Simulation summary

| Formula | Space group | Theory | Volume [Å³/atom] | measured |
|---|---|---|---|---|
| orthorhombic MgAg5 | Cmmm | r2SCAN meta-GGA | 17 | - |
| orthorhombic CaPtZn2Ge | Imm2 | r2SCAN meta-GGA | 18 | - |
| tetragonal InGeSbO6 | P4_2nm | r2SCAN meta-GGA | 11 | - |
| tetragonal KNa(OH)2 | I4/mcm | r2SCAN meta-GGA | 12 | - |
| SrLaO2At | P21/m | r2SCAN+rVV10 | 26 | - |
| MnNi6Zn5 | Cmmm | r2SCAN meta-GGA | 12 | - |
| Gd2Cu(SO4)2(TeO3)2 | P-1 | r2SCAN+U | 14 | volume 13.49 Å³/atom (100 K, diffraction) |
| cubic Ag3ZrF8 | Pm-3m | r2SCAN meta-GGA | 13 | - |
| CaTiV(PO4)3 | Cc | r2SCAN+U | 13 | - |
| V6W3Ru | P21/m | r2SCAN meta-GGA | 14 | - |
| monoclinic Fr3ScO3 | C2/m | r2SCAN+rVV10 | 26 | - |
| triclinic Rb2SrPuBr8 | P-1 | r2SCAN+U | 39 | - |
| Cs2Pd3S4 | P63/mmc | r2SCAN+rVV10 | 27 | Cs2Pd3S4 (C2/m): volume 25.94 Å³/atom (diffraction) |
| tetragonal Pd3AgZn12 | P4/mmm | r2SCAN meta-GGA | 14 | - |
| monoclinic Ba2GaSiP | P2_1/m | r2SCAN+rVV10 | 32 | - |
| BaSnBi2 | Cmcm | r2SCAN+rVV10 | 35 | - |
| tetragonal Ba2Pd4ZnIn3 | P-4m2 | r2SCAN meta-GGA | 24 | - |
| monoclinic Fr2H2Po | C2/c | r2SCAN+rVV10 | 38 | - |
| orthorhombic Ba8Au2In3 | Cmmm | r2SCAN meta-GGA | 42 | - |
| IrPd | Pmmn | r2SCAN meta-GGA | 14 | - |
| Mn3Fe3Si2 | R3m | r2SCAN meta-GGA | 12 | - |
| tetragonal K8CaPo6 | I-42m | r2SCAN+rVV10 | 39 | - |
| tetragonal CaHfIr | P4/nmm | r2SCAN meta-GGA | 24 | - |
| trigonal SrBiPuO6 | P-31c | r2SCAN meta-GGA | 17 | - |